Ni3Be2Zn (#123) | r²SCAN, harmonic | lowest Γ-point optical phonon frequency (r2SCAN, negative if imaginary) 139 cm⁻¹ | highest optical phonon frequency at the Gamma point calculated with r2SCAN without LO/TO splitting 527 cm⁻¹ | lowest phonon frequency at cell-doubling wave vectors from r2SCAN (negative values denote imaginary modes) 76 cm⁻¹ | r²SCAN minimum phonon frequency (negative if imaginary, otherwise set to 0) 0 cm⁻¹ | r²SCAN maximum phonon frequency ω_max 527 cm⁻¹ | r²SCAN mean phonon frequency 296 cm⁻¹
Ni3ZnSi2 (P6/mmm), element: Zn | r²SCAN, harmonic | lowest Γ-point optical phonon frequency (r2SCAN, negative if imaginary) 77 cm⁻¹ | highest optical phonon frequency at the Gamma point calculated with r2SCAN without LO/TO splitting 430 cm⁻¹ | lowest phonon frequency at cell-doubling wave vectors from r2SCAN (negative values denote imaginary modes) 69 cm⁻¹ | r²SCAN minimum phonon frequency (negative if imaginary, otherwise set to 0) 0 cm⁻¹ | r²SCAN maximum phonon frequency ω_max 460 cm⁻¹ | r²SCAN mean phonon frequency 231 cm⁻¹
Ca3ReN3 (#63) | r²SCAN, harmonic | lowest Γ-point optical phonon frequency (r2SCAN, negative if imaginary) 99 cm⁻¹ | highest optical phonon frequency at the Gamma point calculated with r2SCAN without LO/TO splitting 828 cm⁻¹ | lowest phonon frequency at cell-doubling wave vectors from r2SCAN (negative values denote imaginary modes) 73 cm⁻¹ | r²SCAN minimum phonon frequency (negative if imaginary, otherwise set to 0) 0 cm⁻¹ | r²SCAN maximum phonon frequency ω_max 828 cm⁻¹ | r²SCAN mean phonon frequency 298 cm⁻¹
Ag3CuI4 (#215), element: Ag | r²SCAN+rVV10, harmonic | lowest Γ-point optical phonon frequency (r2SCAN, negative if imaginary) 19 cm⁻¹ | highest optical phonon frequency at the Gamma point calculated with r2SCAN without LO/TO splitting 136 cm⁻¹ | lowest phonon frequency at cell-doubling wave vectors from r2SCAN (negative values denote imaginary modes) 17 cm⁻¹ | r²SCAN minimum phonon frequency (negative if imaginary, otherwise set to 0) 0 cm⁻¹ | r²SCAN maximum phonon frequency ω_max 141 cm⁻¹ | r²SCAN mean phonon frequency 83 cm⁻¹
BaAg9 (#12), element: Ba | r²SCAN, harmonic | lowest Γ-point optical phonon frequency (r2SCAN, negative if imaginary) -6 cm⁻¹ | highest optical phonon frequency at the Gamma point calculated with r2SCAN without LO/TO splitting 198 cm⁻¹ | lowest phonon frequency at cell-doubling wave vectors from r2SCAN (negative values denote imaginary modes) -29 cm⁻¹ | r²SCAN minimum phonon frequency (negative if imaginary, otherwise set to 0) -29 cm⁻¹ | r²SCAN maximum phonon frequency ω_max 207 cm⁻¹
Na2N (I4/mmm) | r²SCAN+rVV10, harmonic | lowest Γ-point optical phonon frequency (r2SCAN, negative if imaginary) 35 cm⁻¹ | highest optical phonon frequency at the Gamma point calculated with r2SCAN without LO/TO splitting 1751 cm⁻¹ | lowest phonon frequency at cell-doubling wave vectors from r2SCAN (negative values denote imaginary modes) -42 cm⁻¹ | ω of the most imaginary phonon mode (vdW-corrected r2SCAN, negative, 0 if absent) -42 cm⁻¹ | r²SCAN maximum phonon frequency ω_max 1752 cm⁻¹
Mg16Cr3S19 (#146) | harmonic phonons (r²SCAN, with PBEsol+U's Born charges) | lowest Γ-point optical phonon frequency (r2SCAN, negative if imaginary) 78 cm⁻¹ | highest optical phonon frequency at the Gamma point calculated with r2SCAN without LO/TO splitting 348 cm⁻¹ | lowest phonon frequency at cell-doubling wave vectors from r2SCAN (negative values denote imaginary modes) 55 cm⁻¹ | r²SCAN minimum phonon frequency (negative if imaginary, otherwise set to 0) 0 cm⁻¹ | r²SCAN maximum phonon frequency ω_max 377 cm⁻¹ | r²SCAN mean phonon frequency 222 cm⁻¹
rutile hafnium oxide (#136) | r²SCAN, harmonic | lowest Γ-point optical phonon frequency (r2SCAN, negative if imaginary) 96 cm⁻¹ | highest optical phonon frequency at the Gamma point calculated with r2SCAN without LO/TO splitting 801 cm⁻¹ | lowest phonon frequency at cell-doubling wave vectors from r2SCAN (negative values denote imaginary modes) 53 cm⁻¹ | r²SCAN minimum phonon frequency (negative if imaginary, otherwise set to 0) 0 cm⁻¹ | r²SCAN maximum phonon frequency ω_max 801 cm⁻¹ | r²SCAN mean phonon frequency 349 cm⁻¹; vs expt.: HfO2 (monoclinic, P21/c): highest zone-centre phonon = 774 cm⁻¹ (highest Raman-active mode, Raman spectroscopy)
Ti2O3 (Immm) | r²SCAN, harmonic | lowest Γ-point optical phonon frequency (r2SCAN, negative if imaginary) 201 cm⁻¹ | highest optical phonon frequency at the Gamma point calculated with r2SCAN without LO/TO splitting 594 cm⁻¹ | lowest phonon frequency at cell-doubling wave vectors from r2SCAN (negative values denote imaginary modes) 95 cm⁻¹ | r²SCAN minimum phonon frequency (negative if imaginary, otherwise set to 0) 0 cm⁻¹ | r²SCAN maximum phonon frequency ω_max 607 cm⁻¹ | r²SCAN mean phonon frequency 361 cm⁻¹; vs expt.: Ti2O3 (R-3c): highest zone-centre phonon = 564 cm⁻¹ (298 K, Eg mode, Raman)
Tl2NiAs4Se8 (P-1) | r²SCAN+rVV10, harmonic | lowest Γ-point optical phonon frequency (r2SCAN, negative if imaginary) 27 cm⁻¹ | highest optical phonon frequency at the Gamma point calculated with r2SCAN without LO/TO splitting 292 cm⁻¹ | lowest phonon frequency at cell-doubling wave vectors from r2SCAN (negative values denote imaginary modes) 5 cm⁻¹ | r²SCAN minimum phonon frequency (negative if imaginary, otherwise set to 0) 0 cm⁻¹ | r²SCAN maximum phonon frequency ω_max 295 cm⁻¹ | r²SCAN mean phonon frequency 131 cm⁻¹
Zr4Mo3Re3Tc2 (#187) | r²SCAN, harmonic | lowest Γ-point optical phonon frequency (r2SCAN, negative if imaginary) 85 cm⁻¹ | highest optical phonon frequency at the Gamma point calculated with r2SCAN without LO/TO splitting 305 cm⁻¹ | lowest phonon frequency at cell-doubling wave vectors from r2SCAN (negative values denote imaginary modes) 37 cm⁻¹ | r²SCAN minimum phonon frequency (negative if imaginary, otherwise set to 0) 0 cm⁻¹ | r²SCAN maximum phonon frequency ω_max 305 cm⁻¹ | r²SCAN mean phonon frequency 154 cm⁻¹
zinc oxide (#216) | r²SCAN, harmonic | lowest Γ-point optical phonon frequency (r2SCAN, negative if imaginary) 390 cm⁻¹ | highest optical phonon frequency at the Gamma point calculated with r2SCAN without LO/TO splitting 390 cm⁻¹ | lowest phonon frequency at cell-doubling wave vectors from r2SCAN (negative values denote imaginary modes) 86 cm⁻¹ | r²SCAN minimum phonon frequency (negative if imaginary, otherwise set to 0) 0 cm⁻¹ | r²SCAN maximum phonon frequency ω_max 563 cm⁻¹ | r²SCAN mean phonon frequency 319 cm⁻¹; vs expt.: ZnO (P63mc): highest zone-centre phonon = 552 cm⁻¹ (the silent B1 mode, at 10 K, by inelastic neutron scattering, on a single crystal)